Calculated properties

According to PBE, BST 50/50 (space group Fm-3m) has a ΔEf of -3.11 eV per atom.
At the PBEsol level, the InNbSi2(11-20) surface (space group R3m) (film thickness 3.4 Å) shows a surface energy of 1.06 J/m^2.
According to MS2, the (111) surface plane of auricupride (AuCu3) (film thickness 8.6 Å) has a N(E) within ~0.2 eV of EF of 0.287 states/eV per atom.
According to PET-OMAD-S (machine-learned potential), ZrAs2S6 (space group P42/m) has a bulk modulus K of 15 GPa.
At the LDA level, Sn2TeSe3 (space group C2/m) shows a calculated band gap of 0.00 eV.
At the LDA+SOC level, an ultrathin sheet of niobium(IV) sulfide (space group R-3m) (N = 3 layers) shows a N(E) within ~0.2 eV of EF of 0.575 states/eV per atom.
At the PBEsol level, a N substitutional on O (site 3 of 6) in TaNbO5 (space group Pmm2) (dopant: N, 10%) shows a lattice constant a of 3.835 angstrom, a cell length b of 13.00 angstrom, a unit-cell edge length c of 3.921 angstrom, a mean dopant–neighbour distance over the 2 closest atoms of 1.984 angstrom and a per-atom volume change ΔV/V0 of 0.932 %.
At the r2SCAN level, Ti2SnGeO8 (space group Immm) shows a bulk modulus K of 226 GPa.
According to r2SCAN, a neutral Co vacancy in CoSb3 (space group Im-3) (32-atom cell, Co-rich) (remark: doubtful) has an E_f of 2.18 eV.
Experimentally, NaSbO3 (R-3) has a volume of 12.92 Å³/atom (diffraction). According to PBEsol, ilmenite sodium metaantimonate has an average volume per atom of 13.3 Å^3/atom.
At the PET-OMat-S (machine-learned potential) level, a neutral C monovacancy in TiMoC2 (space group R-3m) (28-atom host supercell, chemical potentials taken from the elemental phases) shows an E_f of -0.31 eV.
According to PBE, the (010) surface of Pb2ZrTiO6 (space group Amm2) (4.0 Å film) has a ⟨dNN⟩ of 1.983 angstrom, a separation of the film's two opposite outermost atomic planes of 3.629 angstrom and a shortest interatomic contact of 1.767 angstrom.
According to PBEsol, the MgTaNbO6(101) surface (space group P-421m) (film thickness 8.4 Å) has an ionization potential (IP) of 7.73 eV.
According to PBE, the Sc2AlN3(010) surface (space group Immm) (film thickness 4.5 Å) has a ⟨dNN⟩ of 2.093 angstrom, a separation of the film's two opposite outermost atomic planes of 2.450 angstrom and a shortest interatomic contact of 2.026 angstrom.
According to PBEsol, the (110) surface of InGa2P3 (space group Cmc21) (7.7 Å film) has an electron affinity (EA) of 3.78 eV.
At the PBE level, the (11-20) surface of BaNa9 (space group P-6m2) (5.8 Å film) shows a ⟨dNN⟩ of 3.695 angstrom, a separation of the film's two opposite outermost atomic planes of 5.137 angstrom and a shortest interatomic contact of 3.631 angstrom.
According to PBEsol, a neutral O monovacancy (site 3 of 4) in scandium orthotantalate (space group Pc) (24-atom host supercell, chemical potentials taken from the elemental phases) has an E_f of 5.76 eV.
According to PBEsol, a Mn substitutional on Cd in zinc-blende cadmium(II) selenide (space group F-43m) (dopant: Mn, 12.5%) has a lattice constant a of 6.053 angstrom, a mean dopant–neighbour distance over the 4 closest atoms of 2.520 angstrom and a per-atom volume change ΔV/V0 of -2.020 %.
At the rev-vdW-DF2 level, a vanadium substitutional on Hf in HfZrS2Se2 (space group P-3m1) (1 of 4 replaced) (remark: doubtful: the moment doesn't fit the electron count, so bands are partly filled on this k-mesh) shows a net spin magnetization integrated over the cell of 1.233 μ_B and a maximum atom-resolved spin moment of 1.308 μ_B.
At the rev-vdW-DF2 level, a neutral Cu interstitial in WMo3SSe7 (space group P3m1) (36-atom supercell) shows a maximum host-atom displacement of 0.155 angstrom.
As measured, GaSe (phase not stated) has an electron affinity of 3.35 eV. According to SCAN, an ultrathin sheet of beta-gallium monoselenide (N = 2 layers) has an electron affinity (EA) of 3.81 eV.
According to PBE+rVV10L, the Sn3CGe2(11-20) surface (space group P3m1) (film thickness 6.2 Å) has an E_vac − EF of 4.45 eV.
According to PBEsol, Cd6Hg2MgZnTe10 (space group Pm) (remark: doubtful: it includes the strain energy of another functional's geometry) has a ΔEf of -0.36 eV per atom.
According to HSE06@PBE, an ultrathin sheet of Mo2S3Se (space group P21/m) (N = 2 layers) has an electron affinity (EA) of 4.05 eV.
According to LDA, an ultrathin sheet of BiVS2Se2 (space group Pm) (layer number N = 1) has an E_vac − EF of 5.70 eV.
According to PBEsol, HfSiGeN4 (space group Cm) has an average volume per atom of 10.7 Å^3/atom.
According to PBE, a B substitutional on C (next to 1 Nb, 4 Ta and 1 Ti) in TiTa2NbC4 (space group Cmmm) (dopant: B, 25%) has a N(E) within ~0.4 eV of EF of 0.320 states/eV per atom.
According to SevenNet-0 (machine-learned potential), a Ga substitutional on Zn in MgZnSe2 (space group R3m) (1 of 7 replaced) has a substitutional energy of 0.26 eV.
According to PBE, BaCdO2 (space group P4/mmm) has a bulk modulus K of 80 GPa.
According to PBEsol, a neutral N vacancy in rock-salt TiN (space group Fm-3m) (32-atom cell, N-rich) (remark: doubtful) has an E_f of 2.94 eV.
At the PBEsol level, the hafnium(IV) silicate(110) surface (space group I41/amd) (film thickness 7.0 Å) shows an electron affinity (EA) of 3.60 eV.
At the r2SCAN level, a Bi substitutional on Sb in a sheet of SnSb2Te4 (1 of 8 replaced) shows a lattice constant a of 4.356 angstrom, a z_max − z_min of the atomic positions of 11.11 angstrom, a mean dopant–neighbour distance over the 6 closest atoms of 3.158 angstrom and a ΔA_atom/A_atom of 0.517 %.